DFT results

We ran PBE+D3(BJ) on orthorhombic B2NAs in Cmm2 and found that its formation energy is 0.11 eV per atom. We ran LDA on trigonal WVS3Se in P3m1 (remark: doubtful: it includes the strain energy of another functional's geometry) and found that its formation energy is -0.98 eV per atom. When GaInAsSb in R3m is calculated with LDA, the formation energy is -0.10 eV per atom. We ran PET-OMat-S (machine-learned potential) on hexagonal IrPdSi in P-62m and found that its formation energy is -0.56 eV per atom. When wurtzite SiC (initially wurtzite) is calculated with PBEsol, the formation energy is -0.25 eV per atom. In experiments on SiC (F-43m), the formation enthalpy is -73.1 kJ/mol, or -0.379 eV per atom (give or take 0.033, at 298 K). When spinel Y2MgSe4 is calculated with PW91 (remark: doubtful: it includes the strain energy of another functional's geometry), the formation energy is -1.81 eV per atom. When rhombohedral In2ZnP2I2 in R3m is calculated with LDA, the formation energy is -0.22 eV per atom. We ran PET-OMat-S (machine-learned potential) on trigonal FeCu5Se6 in P3m1 and found that its formation energy is -0.10 eV per atom. When cubic MnLaO3 in Pm-3m is calculated with PBEsol, the formation energy is -2.62 eV per atom. When MnLaO3 (Pnma) is measured, the formation enthalpy is -1425 kJ/mol (298.15 K, experimental standard enthalpy). We ran SevenNet-l3i5 (machine-learned potential) on orthorhombic Ta3ZrSi8 in Amm2 and found that its formation energy is -0.48 eV per atom. We ran rev-vdW-DF2 on rhombohedral AuScH2F2 in R3m and found that its formation energy is -1.51 eV per atom. When CsCl-type NiSi is calculated with BLYP, the formation energy is 0.00 eV per atom. As measured, NiSi (Pnma) has a formation enthalpy of -86.3 kJ/mol, or -0.447 eV/atom.